Calculated properties

formula; space group; system; functional; remark; result; experiment
(110) thortveitite-type As2Mn2O7 surface; -; 5.2 Å film; HSE12; not the ground state; largest on-site spin moment 4.612 μ_B; -
Hf3S2SeTe3; -; neutral S vacancy (V(S)) in a sheet, 36-atom cell; LDA; -; largest on-site spin moment 0.000 μ_B; -
Y2VO5; C2/c; -; SCAN+rVV10; -; largest on-site spin moment 0.908 μ_B; -
Fe2O3; No. 167; substitutional F impurity at the O site (F(O)), 4.17% F; HSE06; -; largest on-site spin moment 4.173 μ_B; -
(100) GdRbTe4 surface; No. 125; 10.1 Å film; HSE06; -; largest on-site spin moment 6.907 μ_B; -
As2B4PSb; No. 160; neutral As vacancy (V(As)) (site 1 of 2), 32-atom cell; r²SCAN+D4; doubtful: the cell, or its vacuum, may be too small for this result; largest on-site spin moment 0.408 μ_B; -
Ba2CuSi2O7; C2/c; -; optPBE-vdW; -; largest on-site spin moment 0.614 μ_B; -
Mn2FeTaO6; R3; -; r2SCAN; -; largest on-site spin moment 4.282 μ_B; -
BaMnF4; Cmc21; -; r2SCAN; not the ground state; largest on-site spin moment 4.382 μ_B; ordered moment 4.8 μB (for Mn, neutron diffraction)
NiSb15Te12; Cm; -; HSE06; doubtful; largest on-site spin moment 0.000 μ_B; -
YFeF6; C2/m; -; HISS; -; largest on-site spin moment 4.324 μ_B; -
GdAlO3 perovskite; Pnma; -; AM05+U+SOC; doubtful; "largest on-site spin moment 6.824 μ_B; magnitude of the largest atomic orbital magnetic moment 0.009 μ_B"; ordered moment 6.1 μB (for Gd, below 0.83 of the Néel temperature, neutron diffraction)
Ba2HfO4; I4/mmm; V substituting for Hf, 1 in 5; PBEsol; -; largest on-site spin moment 0.900 μ_B; -
(11-20) CoFe2Ni surface; No. 160; 7.4 Å film; LDA; -; largest on-site spin moment 3.038 μ_B; -
BeV2O6; C2; neutral O vacancy (site 1 of 3), 36-atom cell; r2SCAN; doubtful: differences from other cells or methods may come from unequal k-meshes, smearings or other settings; largest on-site spin moment 0.754 μ_B; -
HfMn2O8W; No. 65; -; optB88-vdW; not the ground state; largest on-site spin moment 3.562 μ_B; -
BaMnSe3Zn; No. 63; -; PBEsol; not the ground state; largest on-site spin moment 4.428 μ_B; -
EuBi2O4Cl; P4/mmm; -; optB86b-vdW+U; -; largest on-site spin moment 5.935 μ_B; -
CaCl6Mn; No. 5; two-dimensional structure, 1 layer; r²SCAN+rVV10; -; largest on-site spin moment 2.997 μ_B; -
Mg15N24P8Re; No. 1; -; LDA; -; largest on-site spin moment 1.941 μ_B; -
Br9Cs5Nb2S4; No. 71; neutral Nb-on-Br antisite defect (Nb(Br)) (site 1 of 3), 40-atom cell; HSE06; doubtful: two programs disagree under PBEsol; largest on-site spin moment 4.587 μ_B; -
FeLa2O6Sn; No. 148; -; r²SCAN+rVV10; not the ground state; largest on-site spin moment 3.550 μ_B; -
KS2Tb; No. 166; -; HISS; -; largest on-site spin moment 5.987 μ_B; -
alpha-Li2O; -; substitutional Mn impurity at the Li site (Mn(Li)), 1 in 32; PBEsol; -; largest on-site spin moment 3.471 μ_B; -
Sc2V2O7; C2/m; (010) surface, 8.9 Å film; r2SCAN; -; largest on-site spin moment 0.821 μ_B; -
ZrU3S4Se4; Pm; -; HSE12s; -; largest on-site spin moment 1.881 μ_B; -
(010) O4TaTi surface; No. 14; 9.4 Å film; r2SCAN; -; largest on-site spin moment 0.701 μ_B; -
ordered Cs0.5K0.5O; No. 15; neutral Cs vacancy (V(Cs)), 32-atom cell; r2SCAN; doubtful: the cell's symmetry or starting geometry may have kept it from a lower structure; largest on-site spin moment 0.139 μ_B; -
(001) CoLaO3 surface; No. 62; 10.8 Å film; HSE06; -; largest on-site spin moment 1.879 μ_B; -
CsCeS2; R-3m; (11-20) surface, 4.2 Å film; rMS-RPBEl; -; largest on-site spin moment 0.930 μ_B; -
Co2CuF8Sr; No. 65; -; r2SCAN; -; largest on-site spin moment 2.858 μ_B; -
ErMnO3; Pnma; -; HSE06; -; largest on-site spin moment 3.384 μ_B; -